Simulation summary

compound	symmetry	functional	V/N [A^3/atom]	experimental value
YRh₅	P6/mmm, no. 191	r²SCAN+rVV10	16.5	volume = 16.38 Å³/atom (diffraction)
La₂LuO₄I	P4/mmm, no. 123	r²SCAN+rVV10	19.2	-
ZnGa₂ZrN₄	P3m1, no. 156	HSE06	11.8	-
TlTaS₃	Pnma, no. 62	r²SCAN	23.8	volume = 22.97 Å³/atom (diffraction)
TlZnGaS₄	I4̄, no. 82	r²SCAN+rVV10	22.8	-
NdTa3S6	P6322	r²SCAN	20.9	-
Ti₃Rh₉Pt₆H₂	C2, no. 5	r²SCAN	13.3	-
CsThRe₄P₄	P4/mmm, no. 123	PBE	20.9	-
Y2Be2GeO7	P-421m	r²SCAN	10.9	volume = 10.94 Å³/atom (diffraction)
ditungsten trinitride	R3̄m, no. 166	r²SCAN	11.2	-
AcIr	Cmcm, no. 63	PBE	26.6	-
Y₂Al₅C₅	R3m, no. 160	r²SCAN	12.8	-
Na2Zr4Au3	I4/mmm	r²SCAN+rVV10	22.6	-
Ba2YAsO6	Fm-3m	r²SCAN	13.8	-
Al₃BO₆	P1̄, no. 2	r²SCAN	8.2	-
ZnSnF4	P213	r²SCAN	15.5	-
SrAg₂S₂	I4₁/amd, no. 141	r²SCAN+rVV10	23.3	-
Sr₂Ca(BO₃)₂	C2/m, no. 12	r²SCAN	12.6	-
SrCd₂Br₆	R3̄, no. 148	vdW-DF3-opt2	30.9	-
Hg₂CrO₅	P2₁/c, no. 14	r²SCAN+U	15.4	-
CsNa₂YCl₆	P2₁, no. 4	r²SCAN+rVV10	27.8	-
Gd₂Ru₂Al	C2/c, no. 15	r²SCAN	20.5	-
AcRh₆GaGe₃	Amm2, no. 38	r²SCAN	16.1	-
LiRhSe2	P-3m1	r²SCAN	18.0	-